Calculated properties

Crystal & Space group & Case & Method & Remark & Result & observed \\
\hline
AgInCuSn & Pm & - & GGA-PBE & - & formation energy 0.06 eV/atom & - \\
GeSi$_5$N$_8$ & Pm & +1.5% uniaxial strain along [010] & GGA-PBE & - & volume 11.1 Å³/atom & - \\
AgIn & Pm & +0.8% biaxial strain in the (001) plane & SevenNet-l3i5 (machine-learned potential) & - & energy relative to the unstrained cell 0.262 meV/atom; mean in-plane stress, positive in tension 0.239 GPa & - \\
Sr$_2$TiRuO$_6$ & P4/mmm & - & LDA & - & volume 11.5 Å³/atom & - \\
KAlSiO$_4$ & P31c & -1% biaxial strain in the (0001) plane & GGA-PBEsol & - & mean electronic relative permittivity 2.497; long-wavelength refractive index (mean over directions) 1.580; birefringence (extraordinary less ordinary index) 0.000 & unstrained KAlSiO4 (kaliophilite): refractive index = 1.532 (at 589 nm, single tabulated index); unstrained KAlSiO4 (kalsilite, P63): size of the birefringence = 0.005 (at 589 nm) \\
Hf$_2$ZrVO$_8$ & Cmmm & -3.6% biaxial strain in the (001) plane & GGA-PBEsol & - & magnetic moment 0.08 μB/atom & - \\
CdInAlO$_4$ & Imma & - & PBE+D3(BJ) & doubtful: it includes the strain energy of another functional's geometry & formation energy -1.94 eV/atom & - \\
yavapaiite-type BaMoP$_2$O$_8$ & - & - & PET-OMat-S (machine-learned potential) & - & volume 14.9 Å³/atom & volume = 14.06 Å³/atom (diffraction) \\
Y$_2$AlGaN$_4$ & R3m & - & PET-OMat-S+D3(BJ) (machine-learned potential) & - & volume 11.6 Å³/atom & - \\
GaBN$_2$ & P-6m2 & - & GGA-PBEsol & doubtful: it includes the strain energy of another functional's geometry & formation energy 0.32 eV/atom & - \\
Sn$_2$CGe & Pmm2 & - & GGA-PBEsol & - & density of states within about 0.2 eV of the Fermi level 0.419 states/eV per atom; mean Fermi velocity 6.428 10⁵ m/s & - \\
MnFe$_2$Ni$_9$ & Cmmm & -1.5% biaxial strain in the (100) plane & MEAM (force field) & - & volume 11.1 Å³/atom & - \\
GeSi3 & Cm & - & GGA-PBE & doubtful & electron effective mass 0.28 m_e & - \\
ZrSi$_3$O$_8$ & P-4m2 & at 12 GPa & GGA-PBE & - & volume 9.7 Å³/atom & - \\
GaBNAs & P3m1 & at 0.5 GPa & rev-vdW-DF2 & - & change in volume -1.277 % & - \\
ScInGa$_2$O$_6$ & R3 & +3% biaxial strain in the (0001) plane & GGA-PBE & doubtful & energy relative to the unstrained cell 21.49 meV/atom & - \\
InTaCl8 & P2 & -0.75% biaxial strain in the (010) plane & PBE+D3(BJ) & - & lattice constant a 5.862 Å; lattice constant b 7.894 Å; lattice constant c 6.045 Å; density 3.480 g/cm³; mean distance to the nearest neighbour 2.343 Å; shortest distance from Ta to its first shell of neighbours 2.262 Å & - \\
InBiF4 & Cmmm & - & GGA-PBEsol & - & calculated band gap 1.30 eV & - \\
HfZr$_4$N$_5$ & R-3m & +1% biaxial strain in the (0001) plane & GGA-PBE & - & density of states within about 0.2 eV of the Fermi level 0.346 states/eV per atom; energy relative to the unstrained cell 3.049 meV/atom; mean in-plane stress, positive in tension 4.170 GPa & - \\
WSi$_2$ (tungsten disilicide) & P6/mmm & - & GGA-PBE & doubtful: it includes the strain energy of another functional's geometry & formation energy 0.36 eV/atom & WSi2 (I4/mmm): formation enthalpy = -91.8 kJ/mol \\
Rb$_4$PtPdC$_4$ & P-3m1 & -1.5% biaxial strain in the (0001) plane & GGA-PBEsol & - & lattice constant a 5.259 Å; lattice constant c 10.45 Å; density 4.589 g/cm³; mean distance to the nearest neighbour 2.137 Å; shortest distance from Pt to its first shell of neighbours 1.967 Å; longest distance from Pt to its first shell of neighbours 1.967 Å & - \\
Al2TaCo3 & Cm & - & WC & - & magnetic moment 0.09 μB/atom & - \\
hexagonal lanthanum oxysulfide & P-3m1 & -2.4% uniaxial strain along [0001] & GGA-PBEsol & - & mean transverse strain 0.725 % & - \\
MgAg$_2$SiS$_4$ & I-4 & +1.5% biaxial strain in the (001) plane & GGA-PBEsol & - & volume 21.2 Å³/atom & - \\